Calculated properties

Crystal & Space group & Functional & Shear modulus of a randomly oriented polycrystal [GPa] & Isotropic Young's modulus [GPa] & Aggregate Poisson's ratio & C$_{11}$ [GPa] & C$_{12}$ [GPa] & C$_{13}$ [GPa] & observed \\
\hline
Y3Ga5O12 & Ia-3d & DFT-r2SCAN & 89.0 & 228 & 0.282 & 285 & 118 & 118 & shear modulus 92 GPa (garnet, single crystal, average from measured elastic constants, Brillouin scattering), Young's modulus 235 GPa (garnet, single crystal, average from measured elastic constants, Brillouin scattering), Poisson's ratio 0.28 (garnet, single crystal, average from measured elastic constants, Brillouin scattering), C11 287 GPa (single crystal), C12 117.3 GPa (ultrasonic velocities) \\